Simulation summary

At the DSH level, Sb2Se2Te (R3m) shows a computed widest gap near the Fermi level of 0.595 eV and a computed gap between filled and empty levels of 0.595 eV. At the DFT (PBEsol) level, rhombohedral Ba2PtGa (R3m, #160) shows an elastic constant C33 of 15.75 GPa, an elastic constant C44 of 2.96 GPa, a Poisson's ratio (Hill average) of 0.335, a longitudinal speed of sound in a polycrystal of 2.089 km/s, a transverse speed of sound in a polycrystal of 1.040 km/s and an elastic Debye temperature of 104.7 K. According to DFT (PBEsol), Ni at the Cu position in tetragonal Mn2Pd5Cu (I4/mmm, #139) (1 out of 4) has a substitution energy of 0.42 eV. According to CAM-B3LYP, neutral antisite Sn on the Ge sublattice (site 1 of 4) in tetragonal ordered Sn0.125Ge0.875 (P-4m2, #115) (cell size N_atoms = 32) has a computed widest gap near the Fermi level of 2.376 eV and a computed gap between filled and empty levels of 2.376 eV. When Sn0.125Ge0.875 (alloy, Fd-3m) is measured, the band gap is 0.49 eV (film, 4 K, photoluminescence peak). According to r2SCAN meta-GGA, monoclinic AgAuTa2S6 (C2/m, #12) has a formation energy of -0.77 eV/atom. At the MACE-MPA-0 (machine-learned potential) level, a neutral Ba vacancy in cubic Ba2TiTaO6 (Fm-3m, #225) (40-atom host supercell, chemical potentials taken from the elemental phases) shows a formation energy of 2.06 eV. According to PET-OMat-S (machine-learned potential), monoclinic Hf2BiSb5 (Cm, #8) has a volume of 25.8 Å³/atom. At the vdW-DF-C09 level, a sheet of ZnMoO4 (C2/c) (2 layers) shows a cleavage energy of 0.55 J/m2. At the optB86b-vdW level, orthorhombic Ta2Ti3WRu6 (Immm, #71) (remark: doubtful: it includes the strain energy of another functional's geometry) shows an energy of mixing from Ta5WRu6 and Ti5WRu6 in the Immm structure of 37.19 meV/atom. At the SevenNet-0 (machine-learned potential) level, hexagonal ordered Mg6ZnIn0.5Ga1.5 (P-6, #174) shows a transverse speed of sound in a polycrystal of 1.697 km/s and an elastic Debye temperature of 208.2 K. According to SevenNet-l3i5 (machine-learned potential), chalcopyrite CuInS2 (I-42d) has a formation energy of -0.49 eV/atom. Experiment gives it a formation enthalpy of -222 kJ/mol (give or take 0.034, from 902 to 1,110 K, by Knudsen-cell mass spectrometry). According to MS-PBEl, tetragonal LaAu4Ag2 (I4/mmm, #139) (remark: doubtful: it includes the strain energy of another functional's geometry) has a formation energy of -0.46 eV/atom. According to PBEsol+DMFT, Mo at the Ti position in cubic TiNi4Cu (F-43m, #216) (1 out of 4) has a largest lasting moment of a d shell in the paramagnet of 0.158 μB and a largest instantaneous moment of a d shell of 1.834 μB. According to r2SCAN meta-GGA, tetragonal Sc4In2O(001) surface (I4/mmm, #139) (22.6 Å thick) has a surface energy of 0.78 J/m2. According to DFT (PBEsol), orthorhombic Hf5TaRu6(001) surface (Immm, #71) (20.3 Å thick) has a surface energy of 2.28 J/m2. At the DFT (PBEsol) level, tetragonal GaAl2P2Sb (I-4m2, #119) shows a lowest optical phonon at the zone centre (negative if imaginary) of 71.34 cm⁻¹. At the HSE06 hybrid DFT level, tetragonal SrBe2P2 (I4/mmm, #139) shows a computed smallest direct gap of 1.491 eV and a hole mass (harmonic mean over directions) of 0.256 m_e. At the HSE06 hybrid DFT level, tetragonal MnPt2Al(110) surface (P4/mmm, #123) (16.1 Å thick) (remark: not the ground state) shows a magnetic moment of 1.13 μB/atom. According to r2SCAN meta-GGA, monoclinic CuAg5As2S8 (C2, #5) has a hole mass (harmonic mean over directions) of 0.419 m_e and an energy of mixing from Cu3AsS4 and Ag3AsS4 in the I-42m structure of 1.672 meV/atom. At the HISS level, rhombohedral Sr2ScRuO6 (R-3, #148) (remark: not the ground state) shows a computed widest gap near the Fermi level of 2.929 eV, a computed gap between filled and empty levels of 2.929 eV and a largest spin moment on one atom of 1.935 μB. Measurements on Sr2ScRuO6 (P21/c) find an ordered moment of 1.97 μB (for Ru, 3 K, neutron powder diffraction). At the BEEF-vdW level, Si at the Ge position in tetragonal Cu2ZnGeTe4 (I-42m, #121) (1 out of 4) (remark: doubtful: it includes the strain energy of another functional's geometry) shows a substitution energy of 0.13 eV. At the PET-OMat-S (machine-learned potential) level, tetragonal Sc5GeS4 (I4/m, #87) shows a bulk modulus of 94 GPa. At the DFT (PBEsol) level, Li12BiSb3 (Imm2) shows a formation energy of -0.62 eV/atom. According to WC, tetragonal ZnV2O4 (I41/amd, #141) has a density of states within about 0.4 eV of the Fermi level of 0.602 states/eV per atom and a largest spin moment on one atom of 1.575 μB. Experiment gives ZnV2O4 (I41/amd) an ordered moment of 0.65 μB (for V, 1.8 K, neutron powder diffraction). At the SG4 level, orthorhombic Sr2Au3 (Cmcm, #63) shows a density of states within about 0.4 eV of the Fermi level of 0.417 states/eV per atom. According to r2SCAN+D3(BJ), monoclinic ordered In0.5Ga0.5S (C2/m, #12) has a density of 4.322 g/cm³, a mean distance to the nearest neighbour of 2.368 Å, a lattice constant a of 16.12 Å, a lattice constant b of 3.706 Å, a lattice constant c of 6.459 Å and a β of the conventional cell of 97.80 °. At the HSE06 hybrid DFT level, monoclinic ordered Cs0.2K0.8H(100) surface (C2/m, #12) (11.7 Å thick) shows a distance between the film's outermost nuclei of 10.50 Å and a shortest distance between two atoms of 2.567 Å. According to DFT (PBEsol), a neutral Ga vacancy (site 2 of 2) in monoclinic ordered In0.5Ga0.5N (Cc, #9) (cell size N_atoms = 32) has a net spin moment of the cell of 2.945 μB and a largest spin moment on one atom of 0.512 μB. According to N12, 1T-TaTe2 (P-3m1, #164) has a density of states within about 0.2 eV of the Fermi level of 0.617 states/eV per atom and a mean Fermi velocity of 4.994 10⁵ m/s. According to PET-OMat-S (machine-learned potential), orthorhombic Ti2V10CrMo3 (Pmmm, #47) has a shear modulus (Hill average) of 18.87 GPa, a Young's modulus (Hill average) of 54.64 GPa, a highest zone-centre vibration of the computed cell of 276.3 cm⁻¹, an energy of mixing from TiV5Mo2 and TiV5Cr2 in the I4/mmm structure of 3.840 meV/atom, a Poisson's ratio (Hill average) of 0.448 and a longitudinal speed of sound in a polycrystal of 5.343 km/s. According to DFT (PBEsol), Sc8Hf2Zr (P-1) (remark: doubtful: it relaxed to a cell whose proportions differ from the given one's by over 8%) has a density of states within about 0.4 eV of the Fermi level of 1.501 states/eV per atom, a shear modulus (Hill average) of 32.68 GPa, a Young's modulus (Hill average) of 84.07 GPa, a Poisson's ratio (Hill average) of 0.286, a longitudinal speed of sound in a polycrystal of 4.522 km/s and a transverse speed of sound in a polycrystal of 2.474 km/s. According to MACE-MPA-0 (machine-learned potential), Sc8SnSiGe2S4 (C2/m) has a shear modulus (Hill average) of 39.05 GPa, a Young's modulus (Hill average) of 99.60 GPa, a highest zone-centre vibration of the computed cell of 323.9 cm⁻¹, an energy of mixing from Sc4SnGeS2 and Sc4SiGeS2 in the P2/m structure of 11.21 meV/atom, a Poisson's ratio (Hill average) of 0.275 and a longitudinal speed of sound in a polycrystal of 5.529 km/s.